Calculated properties

- ferrous bromide (FeBr2), 2D form, keeping the FeCl2 lattice: DFT-PBE electronic DOS in a window of about ±0.2 eV centered on the Fermi energy 0.764 states/eV per atom, DOS spin polarization near EF -100 %, maximum site-projected spin moment 3.372 Bohr magnetons
- ZnHfO3 (R3c): DFT-HSE06 calculated Eg (direct) 5.403 eV
- orthorhombic WVO4 (#65), ferromagnetic (010) sheets with alternating magnetization: vdW-DF2 electronic DOS in a window of about ±0.4 eV centered on the Fermi energy 0.575 states/eV per atom, maximum site-projected spin moment 1.745 Bohr magnetons, total energy referenced to the ferromagnetically initialised calculation 38.60 meV per V atom
- rhombohedral GeSi13 (#146): DFT-r2SCAN elastic stiffness coefficient c13 41.48 GPa, elastic stiffness coefficient c33 203.0 GPa, elastic stiffness coefficient c44 61.91 GPa, isotropic Poisson ratio (VRH) 0.212, estimated Vickers hardness (empirical correlation) 10.26 GPa, polycrystalline longitudinal sound velocity 8.530 km s⁻¹
- orthorhombic In4TeSe2S (#42): DFT-r2SCAN mean atomic volume 29.1 Å3/atom
- tetragonal Ba2SnTiO6 (#123), (001) plane strained biaxially by +1.6%, remaining dimensions unchanged: DFT-PBE average nearest-neighbor distance 2.218 Å, minimum first-shell distance around Sn 2.063 Å, maximum distance from Sn to its first-shell neighbors 2.143 Å
- monoclinic Sn2CGe (#8): DFT-PBE ρ 5.960 g/cm³, average nearest-neighbor distance 2.341 Å, a 13.11 Å, unit-cell parameter b 3.958 Å, lattice parameter c 7.021 Å, cell angle beta (conventional cell) 99.78 degrees
- KCdF3 (Pm-3m), on the lattice of KZnF3: LDA+U calculated Eg (direct) 6.328 eV
- Ti4SSe7 (P3m1): DFT-PBEsol (remark: doubtful: it includes the strain energy of another functional's geometry) formation energy from the elements -1.17 eV per atom
- TiGe (F-43m), on the lattice of PbGe: revTPSS (remark: without LO-TO splitting) highest-frequency Γ mode without LO–TO splitting 162 cm-1
- orthorhombic perovskite barium titanium oxide, +1.5% strain applied along the [010] axis: DFT-PBEsol strain-induced change in total energy 1.697 meV per atom, σ (uniaxial, tension positive) 3.034 GPa
- TiSnSe4, 2D form: DFT (LDA) electronic DOS in a window of about ±0.2 eV centered on the Fermi energy 0.207 states/eV per atom
- monoclinic TaNb3S8 (#10), (001) plane strained biaxially by +0.75%: DFT-PBE electronic DOS in a window of about ±0.4 eV centered on the Fermi energy 0.564 states/eV per atom, strain-induced change in total energy 1.163 meV per atom, direction-averaged in-plane stress σip (positive for tension) 1.236 GPa
- AgCuS (Cmcm): DFT-PBEsol mean atomic volume 17.8 Å3/atom [expt.: volume = 18.00 Å³/atom (diffraction)]
- GeSiS2Se2 (P1), P1 order with 58% unlike pairs: DFT (LDA) formation energy from the elements -0.43 eV per atom
- tetragonal tungsten triselenide (WSe3) (#129): DFT-r2SCAN (remark: doubtful) electronic DOS in a window of about ±0.2 eV centered on the Fermi energy 0.287 states/eV per atom
- WMoO6 (P4cc), +1% biaxial strain in the (110) plane: revPBE direction-averaged hole mass mh (harmonic mean) 3.048 m0
- orthorhombic Mo4IrPt2Ag (#25), (001) plane strained biaxially by -0.75%: MACE-MPA-0 (machine-learned potential) mean atomic volume 15.3 Å3/atom
- tetragonal BaNiS2 (#129): vdW-DF2 calculated band-gap energy 0.00 eV
- rhombohedral HgZnSeTe (#160): SevenNet-0 (machine-learned potential) Hill shear modulus 12.78 GPa, polycrystalline Young's modulus (Hill) 34.87 GPa, elastic stiffness coefficient c11 61.08 GPa, elastic stiffness coefficient c12 33.68 GPa, elastic stiffness coefficient c13 31.09 GPa, elastic stiffness coefficient c33 71.26 GPa
- tetragonal HfTiNbN3 (#107), +1% strain applied along the [110] axis: SevenNet-l3i5 (machine-learned potential) strain-induced change in total energy 1.311 meV per atom, σ (uniaxial, tension positive) 3.787 GPa
- monoclinic BaSrHfZrO6 (#10), at 4 gigapascals: HSE06@PBE calculated Eg (direct) 5.401 eV
- orthorhombic SrSc2HfO6 (#44): DFT-PBE electron effective mass 1.39 m0
- Bi6SSe2Te6, sheet: DFT-PBE (remark: doubtful) electron affinity 4.36 eV
- orthorhombic Pb2HfTiO6 (#25), (100) plane strained biaxially by +2.4%: DFT-PBE mean atomic volume 14.4 Å3/atom
- In2GaAlSe6 (Cm): DFT-PBEsol calculated Eg (direct) 1.119 eV
- hexagonal HfZr3 (#194), (0001) plane strained biaxially by +1.6%, remaining dimensions unchanged: DFT-PBEsol (remark: doubtful) strain-induced change in total energy 7.976 meV per atom
- orthorhombic CoCu3 (#47), (001) plane strained biaxially by +3%, remaining dimensions unchanged: DFT-PBE net magnetization 0.41 μB/atom
- rhombohedral NiCu4Al2 (#160): PET-OMat-S (machine-learned potential) formation energy from the elements -0.09 eV per atom
- monoclinic W3MoSe4Te3S (#6), sheared by +2.25% between the [100] and [010] axes: PBE+D3(BJ) average nearest-neighbor distance 2.544 Å, minimum first-shell distance around Se 2.523 Å, maximum distance from Se to its first-shell neighbors 2.557 Å
- rhombohedral InAlPSb (#160): DFT-PBEsol Hill shear modulus 29.66 GPa, polycrystalline Young's modulus (Hill) 76.18 GPa, elastic stiffness coefficient c11 104.8 GPa, elastic stiffness coefficient c12 38.52 GPa, elastic stiffness coefficient c13 32.59 GPa, elastic stiffness coefficient c33 112.7 GPa
- Rb2NiF6 (Fm-3m): DFT-PBE calculated band-gap energy 1.74 eV